Gd3Ni2 (space group Pnma, No. 62) by PBE -> volume 23.7 Å³ per atom [experiment: Gd3Ni2 (C2/m): volume 23.18 Å³/atom (293 K, diffraction)]
Cu3Au-type TiPt3 by PBE -> volume 15.4 Å³ per atom [experiment: volume 14.80 Å³/atom (diffraction)]
ThTiI6 (space group R-3, No. 148) by r2SCAN+rVV10 -> volume 39.8 Å³ per atom
AgGa2S3I (space group Cm, No. 8) by r2SCAN+rVV10 -> volume 24.2 Å³ per atom
NiMo2O7 (space group P21, No. 4) by PBE -> volume 17.4 Å³ per atom
Rb4LiCl5 (space group P2/m, No. 10) by r2SCAN+rVV10 -> volume 28.2 Å³ per atom
AgRuF7 (space group C2/c, No. 15) by r2SCAN -> volume 16.3 Å³ per atom [experiment: AgRuF7 (P21/c): volume 14.41 Å³/atom (diffraction)]
AlBO3 (space group Pbcn) by r2SCAN0 -> volume 7.9 Å³ per atom [experiment: AlBO3 (R-3c): volume 7.91 Å³/atom (diffraction)]
TlFe4Te5 (space group Pmm2) by r2SCAN -> volume 25.6 Å³ per atom
LuHfTaO6 (space group Cc, No. 9) by r2SCAN -> volume 11.7 Å³ per atom
PaMg2 (space group I4/mmm, No. 139) by r2SCAN -> volume 23.5 Å³ per atom
Ba2BiNbO6 (space group R-3, No. 148) by HSE06 -> volume 15.7 Å³ per atom
Mn3SbTe2 (space group Cmcm) by r2SCAN -> volume 23.5 Å³ per atom
Be3B14 (space group P1, No. 1) by r2SCANh -> volume 7.1 Å³ per atom
Bi4Ti3O12 (bismuth titanate) (space group Fmm2, No. 42) by r2SCAN+rVV10 -> volume 12.8 Å³ per atom [experiment: Bi4Ti3O12 (Fmmm): volume 12.97 Å³/atom (diffraction)]
Y2MgNi2 (space group P4/mbm, No. 127) by r2SCAN -> volume 20.2 Å³ per atom
Li4H(NH2)3 (space group P1, No. 1) by HSE06 -> volume 8.4 Å³ per atom
Fe2CrO3F3 (space group R-3, No. 148) by r2SCAN+U -> volume 11.5 Å³ per atom
Mn2PSe (space group C2) by r2SCAN+rVV10 -> volume 22.0 Å³ per atom
FeIr(BO3)2 (space group R-3, No. 148) by r2SCAN+U -> volume 9.1 Å³ per atom
LiGdO2 (space group P21/c, No. 14) by r2SCAN -> volume 11.5 Å³ per atom
delafossite copper aluminum oxide (space group R-3m, No. 166) by r2SCANh -> volume 9.8 Å³ per atom [experiment: volume 10.04 Å³/atom (diffraction)]
KGdGeSe4 (space group P21) by r2SCAN+rVV10 -> volume 28.3 Å³ per atom
Cs3FeO4 (space group Pnma, No. 62) by r2SCAN+U -> volume 22.3 Å³ per atom